Simulation summary

| Formula | Symmetry | Theory | Formation enthalpy [eV per atom] | experimental value |
|---|---|---|---|---|
| CsCl-type IrGa | - | r2SCAN | -0.43 | formation enthalpy -86.6 kJ/mol (298 K, direct synthesis calorimetry) |
| ThHf2S6 | P-31m | r2SCAN+rVV10 | -1.87 | - |
| cubic Be3 O12 Si3 Zn4 | P-43n | r2SCAN | -2.43 | - |
| LiZnGaSi3S3 | P2/m | r2SCAN+rVV10 | -0.72 | - |